The neutral germanium vacancy (V_Ge) (site 2 of 2) in HfZrGe2O8 in I-4 (24-atom cell) was studied in HSE06@PBE, where its theoretical widest gap near the Fermi level equals 3.586 eV, its theoretical gap between filled and empty levels equals 1.883 eV, its net spin moment of the cell equals 4 μB and its largest spin moment on one atom equals 0.424 μB. The neutral bromine vacancy (V_Br) in KSn2AsBr2 in P-6m2 (24-atom cell) was studied in DFT-PBE (remark: doubtful: the moment doesn't fit the electron count, so bands are partly filled on this k-mesh), where its net spin moment of the cell equals 0.553 μB and its largest spin moment on one atom equals 0.135 μB. Within DFT-PBE, the (11-20) surface of Sr2Ag2AsPb in P-6m2 (4.7 Å film) is found to have a work function of 3.61 eV. Within WC, a (001)-oriented MoAlB MAB phase surface (9.3 Å film) is found to have a work function of 4.17 eV. Within WC, a neutral hafnium-on-titanium antisite defect (Hf_Ti) (site 1 of 2) in hafnium titanium oxide (HfTi3O8) in Cmmm (24-atom cell, from the pure elements) (remark: doubtful: it includes the strain energy of another functional's geometry) is found to have a formation energy of -1.16 eV. Within GFN1-xTB (tight binding), 2H-silicon carbide is found to have a volume of 11.3 Å³/atom. Measurements on it find a volume of 10.34 Å³/atom (diffraction). Within DFT-PBE, the neutral silver vacancy (V_Ag) in intermetallic LiMg3Ag4 in Im-3m (32-atom cell, from the pure elements) (remark: doubtful) is found to have a formation energy of 0.73 eV. a (100)-oriented tetragonal hafnium oxide surface (3.6 Å film) was studied in SevenNet-0 (machine-learned potential), where its surface energy equals 0.89 J/m2. Within DFT-r2SCAN, the (10-10) surface plane of zirconium tantalum carbide (ZrTa2C3) in P-3m1 (11.0 Å film) is found to have a surface energy of 3.74 J/m2. A neutral W-on-Mo antisite in Ti2MoWH2 in Cm (24-atom cell, from the pure elements) was studied in DFT-PBEsol, where its formation energy equals 0.11 eV. Hf3SnGe2Si2O16 in C2 was studied in DFT-PBEsol, where its volume equals 10.0 Å³/atom. Within PBE+D3(BJ), a neutral Ga vacancy in zinc-blende GaP in F-43m (32-atom cell) (remark: doubtful: the moment doesn't fit the electron count, so bands are partly filled on this k-mesh) is found to have a net spin moment of the cell of 1.889 μB and a largest spin moment on one atom of 0.154 μB. The (11-20) surface of NaInS2 in R-3m (5.7 Å film) was studied in DFT-PBE (remark: doubtful: it includes the strain energy of another functional's geometry), where its surface energy equals 0.53 J/m2. CdCl2 in R-3m was studied in rVV10, where its volume equals 25.0 Å³/atom. Measurements on it find a volume of 24.94 Å³/atom (diffraction). Within DFT-PBEsol, the (100) surface plane of strontium platinum germanide (SrPtGe3) in I4mm (9.0 Å film) (remark: doubtful) is found to have a density of states within about 0.2 eV of the Fermi level of 0.353 states/eV per atom. SiGe2 in C222_1 was studied in GFN1-xTB (tight binding), where its energy of mixing from Ge and Si in the P43212 structure equals -43.76 meV/atom. Within DFT-PBEsol, a (110)-oriented Pb5SeTe4 surface in I4/mmm (12.8 Å film) is found to have a mean distance to the nearest neighbour of 3.029 Å, a distance between the film's outermost nuclei of 9.765 Å and a shortest distance between two atoms of 2.843 Å. a (11-20)-oriented InGaSbAs surface in R3m (4.3 Å film) was studied in DFT-PBEsol, where its theoretical band gap equals 1.22 eV. The (010) surface of RhPtO4 in Cmmm (12.9 Å film) was studied in DFT-PBE, where its work function equals 6.65 eV. An indium-on-cadmium substitution (In_Cd) (site 2 of 3) in cadmium zinc selenide (Cd5ZnSe6) in R3 (1 in 10) was studied in AM05, where its substitution energy equals 0.81 eV. Within DFT-r2SCAN, a phosphorus-on-sulfur substitution (P_S) (site 3 of 3) in Hf2S3Se in P3m1 (1 in 12) (remark: doubtful: it includes the strain energy of another functional's geometry) is found to have a substitution energy of 2.74 eV. Within HSE06@PBE, the (11-20) surface of Al2PAs in P3m1 (4.0 Å film) is found to have an electron affinity of 3.42 eV. Within DFT-PBE, InGa3As2Sb2 in Cm is found to have a volume of 28.5 Å³/atom. Within DFT-HSE06, Rb2SBr3I3 in R3m is found to have a theoretical widest gap near the Fermi level of 1.456 eV and a theoretical gap between filled and empty levels of 1.456 eV. The neutral arsenic vacancy (V_As) in zinc-blende gallium arsenide in F-43m (32-atom cell) was studied in DFT-PBEsol, where its mean outward shift of the defect site's first shell of neighbours equals -0.261 Å and its largest shift of a host atom equals 0.261 Å. intermetallic HfTi3 in P4/mmm was studied in DFT-PBE, where its density of states within about 0.4 eV of the Fermi level equals 1.701 states/eV per atom. The (100) surface of YScInN3 in C2/m (4.9 Å film) was studied in DFT-PBEsol, where its work function equals 3.14 eV. The (0001) surface plane of lithium gold phosphide (Li2AuP) in P6_3/mmc (7.8 Å film) was studied in DFT-PBEsol (remark: doubtful: it includes the strain energy of another functional's geometry), where its surface energy equals 0.45 J/m2. The (11-20) surface plane of lead tin selenide (PbSnSe2) in R-3m (17.3 Å film) was studied in SevenNet-l3i5 (machine-learned potential), where its surface energy equals 0.24 J/m2. Within revTPSS, I substituting for Te (3-fold site) in rhombohedral Sb2Te3 in R-3m (1 in 21) (remark: doubtful: it includes the strain energy of another functional's geometry) is found to have a substitution energy of 0.17 eV. Within DFT-PBE, a slab cut parallel to the (110) plane of cobalt aluminide (CoAl) (about 8 Å thick, with B for the outermost Al) is found to have a mean distance to the nearest neighbour of 2.195 Å, a height between the outermost atoms of 5.795 Å and a distance from a replaced site to the nearest atom of the rest of the film of 2.024 Å. a (010)-oriented intermetallic Fe2Co surface in Fmmm (7.9 Å film) was studied in DFT-PBEsol, where its net magnetic moment equals 2.32 μB/atom.